DFT results

DFT-PBE predicts that CaLu2Co3Ga8 [Immm] has a net magnetization of 0.00 Bohr magnetons per atom. DFT (r2SCAN) gives Sr4V3RuO12 [Im-3m] a net magnetization of 0.05 Bohr magnetons per atom. In the lab, unstrained CrTe1.5 (alloy, P-31c) shows a saturation moment per atom of 0.72 μB (5 K, magnetisation isotherm). DFT-PBEsol gives Cr2Te3 [R-3, no. 148] ((11-20) in-plane biaxial strain of +1%, no out-of-plane cell relaxation) a net magnetization of 1.21 Bohr magnetons per atom. DFT (r2SCAN) gives h-MnLuO3 [P6_3cm, no. 185] a net magnetization of 0.00 Bohr magnetons per atom.